Calculated properties

GeSn2 (space group P3m1, trigonal); SevenNet-0 (machine-learned potential); atomic volume: 32.4 Å³ per atom
Ba2Ca2P2O (space group I4/mmm, tetragonal); DFT-PBEsol; atomic volume: 24.9 Å³ per atom
TaRu5Si4 (space group P4/mmm, tetragonal), under 4 GPa pressure; DFT (r2SCAN); atomic volume: 12.8 Å³ per atom
AgHg2InSe2S2 (space group Fmm2); r2SCAN+SOC; atomic volume: 26.8 Å³ per atom
BaSr3Ti4O12 (space group P4/mmm, tetragonal); MACE-MPA-0 (machine-learned potential); atomic volume: 12.5 Å³ per atom
HfPtSi (space group F-43m, cubic), under 7.5 GPa pressure; PET-MAD-S 1.6+D3(BJ) (machine-learned potential); atomic volume: 17.7 Å³ per atom [measured: HfPtSi (Pnma) at ambient pressure: volume 15.91 Å³/atom (diffraction)]
Co3Ga2Al (space group P4/mmm, tetragonal); DFT-PBEsol; atomic volume: 11.4 Å³ per atom
Ti2Cd (space group P6_3/mmc, hexagonal); DFT (r2SCAN); atomic volume: 18.5 Å³ per atom [measured: Ti2Cd (I4/mmm): volume 18.36 Å³/atom (diffraction)]
Sr2TlTaO6 (space group Fm-3m, cubic); hybrid DFT (HSE06); atomic volume: 14.3 Å³ per atom
BaBi2S6 (space group P-31m, trigonal); DFT (r2SCAN); atomic volume: 30.2 Å³ per atom
ZrRuTe (space group F-43m, cubic); revTPSS; atomic volume: 20.4 Å³ per atom
Au2BrI (space group P-421m), at 1 GPa; DFT (LDA); atomic volume: 26.5 Å³ per atom
baddeleyite-type NbNO (space group P21/c); DFT (r2SCAN); atomic volume: 10.7 Å³ per atom [measured: volume 10.65 Å³/atom (diffraction)]
Mg3ZnO4 (space group P-6m2, hexagonal), under 1.5 GPa pressure; DFT (LDA); atomic volume: 10.6 Å³ per atom
HfAl5 (space group Cmmm, orthorhombic), under uniaxial strain of +2% in the [001] direction; TPSS; atomic volume: 16.8 Å³ per atom
Sc3Co2Zn (space group P4/mmm, tetragonal); PET-OMat-S (machine-learned potential); atomic volume: 16.4 Å³ per atom